Calculated properties

[DFT-PBE] low quartz (silicon(IV) oxide) (remark: without LO-TO splitting): highest zone-center phonon = 1138 cm-1 [lab value: highest zone-centre phonon 1157 cm⁻¹ (1.5 K, infrared reflectivity fit)]